CdI2, atomically thin sheet by PET-OMat-S (machine-learned potential) -> frequency of the lowest Γ-point optical mode (negative values denote imaginary frequencies) 45.65 cm⁻¹
cubic CsSnBr3, biaxially strained by +1% in the (110) plane by r2SCAN meta-GGA -> density 4.048 g cm⁻³, mean nearest-neighbour (NN) spacing 3.162 Å, minimum first-shell distance around Cs 4.094 Å, longest center-to-vertex distance in the Cs coordination polyhedron 4.172 Å, strain perpendicular to the (110) plane -0.892 %
Mn3AuZn2 in Cmmm, +1.6% uniaxial strain along [001] by RPBE -> net magnetization 1.66 μB per atom
MoSeS in P-3m1 by PBE+D3(BJ) -> computed VBM–CBM gap 0.57 eV; vs observed: MoSeS (P3m1): band gap 1.96 eV (film, 1 layer, 13 K, scanning tunnelling spectroscopy)
NaNbO3 in R3m, (0001) plane strained biaxially by +1.5%, remaining dimensions unchanged by GGA-PBE -> minimum first-shell distance around O 1.891 Å, longest center-to-vertex distance in the O coordination polyhedron 2.166 Å
TiSSe in P3m1 by optB88-vdW -> bulk elastic modulus 40 GPa
KMnB3O6 in P-1 by PBE+U -> a 7.037 Å, b lattice parameter 7.048 Å, unit-cell edge length c 7.204 Å
LaYO3 in P3m1, biaxially strained by -1.5% in the (10-10) plane by GGA-PBE -> average volume per atom 15.1 Å³ per atom
CuFe2Co2Ni7 in P-4m2 by DFT-LDA -> net magnetization 1.02 μB per atom
TaSbO5 in I4mm, under 9 GPa pressure by GGA-PBEsol -> computed VBM–CBM gap 2.04 eV
B1 TiC, in the TiN lattice by PET-MAD-S 1.6 (machine-learned potential) -> G_Hill 204.2 GPa, Young's modulus (Voigt–Reuss–Hill average) 504.1 GPa, second-order elastic constant C11 659.6 GPa, second-order elastic constant C12 145.0 GPa, second-order elastic constant C44 174.8 GPa, Voigt-Reuss-Hill Poisson ratio ν_VRH 0.235; vs observed: unstrained TiC (Fm-3m): C11 500 GPa; unstrained TiC (NaCl structure, Fm-3m): C44 175 GPa; unstrained TiC (cubic, Fm-3m): shear modulus 182 GPa (293 K, polycrystal average from single-crystal data), C12 113 GPa (single crystal, 298 K); unstrained TiC (face centered cubic, Fm-3m): Poisson's ratio 0.19; unstrained TiC (fcc, Fm-3m): Young's modulus 470 GPa
TaN in P6_3/mmc by AM05 -> near-Fermi-level density of states (DOS, window half-width ≈ 0.2 eV) 0.249 states/eV per atom, Fermi-surface average of vF 4.954 10⁵ m/s